PBEsol predicts that the (110) surface of HfZr3NbN5 [I4mm] (9.0 Å film) (remark: doubtful: the cells may differ in a second way, such as a distortion that only some of them made, so their differences needn't come from the stated change) has a density of states within about 0.2 eV of the Fermi energy of 0.322 states/eV per atom.
SevenNet-l3i5 (machine-learned potential) predicts that a neutral vacant As site (8-fold site) in tetragonal RbBe<sub>4</sub>As<sub>3</sub> [P4/mmm, tetragonal] (vs. pure elements, 64 atoms/cell) has a formation energy E<sub>f</sub> of 1.63 eV.
r2SCAN gives orthorhombic Nb<sub>3</sub>WC<sub>4</sub> [Fmm2, orthorhombic] a ΔE<sub>f</sub> of -0.24 eV atom⁻¹.
r2SCAN predicts that tetragonal Au<sub>4</sub>Cu<sub>4</sub>In(100) surface [I4/m, tetragonal] (thickness t = 4.0 Å) (remark: doubtful) has a density of states within about 0.2 eV of the Fermi energy of 0.309 states/eV per atom.
TASK gives Mn substituting for Sc in 2H-ScCuO2 [P63/mmc] (1 in 8) a net μ<sub>spin</sub> per cell of 4 Bohr magnetons and a largest atomic spin magnetic moment of 4.093 Bohr magnetons.
HSE06 gives the (10-10) surface of Cs5CuAs2 [R-3m] (8.8 Å film) (remark: doubtful: it includes the strain energy of another functional's geometry) a surface energy γ of 0.22 J/m².
r2SCAN predicts that Ga substituting for Ti in ZrTiSe4 [P2/m] (1 in 4) has a density of states within about 0.4 eV of the Fermi energy of 0.236 states/eV per atom.
LAK predicts that a neutral I vacancy (3-fold site) in Na2YAgI6 [R3] (30-atom cell) has a net μ<sub>spin</sub> per cell of 1 Bohr magnetons and a largest atomic spin magnetic moment of 0.201 Bohr magnetons.
r2SCAN+D3(BJ) gives Br substituting for Se (site 6 of 7) in Sn3GeSSe7 [P3m1] (1 in 21) an a of 3.756 Å, a lattice constant c of 24.75 Å, a ⟨d<sub>NN</sub>⟩ (dopant site, 3-fold coordination) of 2.886 Å and a volume change per atom of 0.661 %.
PBEsol predicts that a neutral vacant Mg site in hexagonal MgHf<sub>2</sub>C [P6<sub>3</sub>/mmc, hexagonal] (periodic cell with 32 atoms) has a density of states within about 0.4 eV of the Fermi energy of 0.644 states/eV per atom.
optB88-vdW gives tetragonal ZrPd<sub>5</sub>In<sub>4</sub> [P4/mmm, tetragonal] a density of states within about 0.2 eV of the Fermi energy of 0.420 states/eV per atom.
PET-OMat-S (machine-learned potential) gives a neutral In-on-Sc antisite (site 2 of 2) in monoclinic Sc<sub>2</sub>In<sub>3</sub>GaN<sub>6</sub> [Pm, monoclinic] (vs. pure elements, 24 atoms/cell) a formation energy E<sub>f</sub> of 4.35 eV.
MACE-MPA-0 (machine-learned potential) predicts that hexagonal Hf<sub>3</sub>Cr<sub>3</sub>AsP<sub>2</sub> [P-62m, hexagonal] has a shear modulus (VRH average) of 75.40 GPa, a Young's modulus (Voigt–Reuss–Hill average) of 197.6 GPa, a single-crystal elastic constant C11 of 275.2 GPa, a single-crystal elastic constant C12 of 117.7 GPa, a single-crystal elastic constant C13 of 145.4 GPa and a single-crystal elastic constant C33 of 205.8 GPa.
HSE06 predicts that tetragonal YAgSe<sub>2</sub>(001) surface [P-42<sub>1</sub>m, tetragonal] (thickness t = 4.3 Å) has an ionization energy of 6.47 eV.
r2SCAN+rVV10 predicts that an As-for-Te substitution (site 1 of 2) in monoclinic W<sub>3</sub>S<sub>4</sub>Te<sub>2</sub> [Cm, monoclinic] (1-in-6 replacement) has a ΔE<sub>sub</sub> of 0.45 eV.
PBEsol+SOC gives orthorhombic ScZnCrO<sub>4</sub> [Imma, orthorhombic] a calculated largest energy gap near the Fermi level of 1.466 eV and a calculated energy separation between the highest filled and lowest empty states of 1.466 eV.
r2SCAN predicts that a neutral interstitial H atom in orthorhombic Fe<sub>2</sub>Pd<sub>6</sub>Au [Fmmm, orthorhombic] (periodic cell with 27 atoms) has a density of states within about 0.4 eV of the Fermi energy of 0.613 states/eV per atom, a spin polarization P close to the Fermi level of -52.22 %, a net μ<sub>spin</sub> per cell of 25.22 Bohr magnetons and a largest atomic spin magnetic moment of 3.493 Bohr magnetons.
PBEsol predicts that Ag2Si2Tb(1 0 0) surface [I4/mmm] (4.1 Å thin film) has a mean distance to the closest neighbouring atom of 2.536 Å, an extent of the slab's atomic coordinates along the surface normal of 2.136 Å and a minimum atomic pair distance r<sub>min</sub> of 2.382 Å.
PBEsol predicts that monoclinic MoWCoNi<sub>2</sub>Si<sub>4</sub> [Cm, monoclinic] has a bulk modulus B of 196 GPa.
r2SCAN predicts that a neutral Zr-on-Mg antisite (site 4 of 5) in tetragonal CaMg<sub>14</sub>Zr [P4/mmm, tetragonal] (periodic cell with 32 atoms) has an average outward displacement of the defect's nearest neighbors of -0.019 Å and a maximum host-atom displacement Δr<sub>max</sub> of 0.043 Å.
SOGGA gives hexagonal Ba<sub>2</sub>IrO<sub>6</sub> [P6<sub>3</sub>mc, hexagonal] a density of states within about 0.4 eV of the Fermi energy of 0.598 states/eV per atom.
r2SCAN predicts that a neutral Ir-on-Nb antisite (site 1 of 2) in Nb2Mo4IrAl [Pm] (32-atom cell) has a density of states within about 0.4 eV of the Fermi energy of 0.861 states/eV per atom.
PBEsol gives a neutral vacant Ru site in rhombohedral Sc<sub>4</sub>RuCu<sub>2</sub>Zn [R-3m, rhombohedral] (vs. pure elements, 32 atoms/cell) a formation energy E<sub>f</sub> of 1.89 eV.
r2SCAN predicts that triclinic Li<sub>4</sub>Mn<sub>2</sub>Br<sub>7</sub>Cl [P1, triclinic] (two solute atoms near each other) has a calculated largest energy gap near the Fermi level of 2.871 eV and a calculated energy separation between the highest filled and lowest empty states of 2.871 eV.
OFR2 predicts that monoclinic PtPd<sub>3</sub>Te<sub>4</sub>Se<sub>4</sub> [Cm, monoclinic] (remark: doubtful: it includes the strain energy of another functional's geometry) has a ΔE<sub>f</sub> of -0.37 eV atom⁻¹.
LDA gives MoPAs [Cmc21] (remark: doubtful: it includes the strain energy of another functional's geometry) a ΔE<sub>f</sub> of -0.48 eV atom⁻¹.
PBEsol gives Tl2WCl4Br2 [C2/m] a density of states within about 0.2 eV of the Fermi energy of 1.065 states/eV per atom.
r2SCAN+rVV10 gives a neutral Al-on-Zn antisite in tetragonal ZnAl [P4/nmm, tetragonal] (periodic cell with 32 atoms) (remark: doubtful) a density of states within about 0.4 eV of the Fermi energy of 0.322 states/eV per atom.
PBEsol gives tetragonal SrCuAsF(101) surface [P4/nmm, tetragonal] (thickness t = 11.0 Å) a vacuum work function of 2.92 eV.
r2SCAN gives a neutral N-on-As antisite in orthorhombic Ti<sub>3</sub>AsN [Cmcm, orthorhombic] (periodic cell with 30 atoms) a density of states within about 0.4 eV of the Fermi energy of 0.500 states/eV per atom.
TPSS predicts that cubic SnSO [P2<sub>1</sub>3, cubic] (remark: doubtful: it includes the strain energy of another functional's geometry) has an energy of mixing ΔE<sub>mix</sub> (reference states: SnO<sub>2</sub> and SnS<sub>2</sub>, both in space group Pa-3) of 59.89 meV/atom.
mBEEF predicts that 2H-gallium(III) phosphide has a calculated largest energy gap near the Fermi level of 1.878 eV and a calculated energy separation between the highest filled and lowest empty states of 1.878 eV. Experiment gives GaP (P63mc) a band gap of 2.19 eV (nanostructure, film, 10 K, photoluminescence excitation).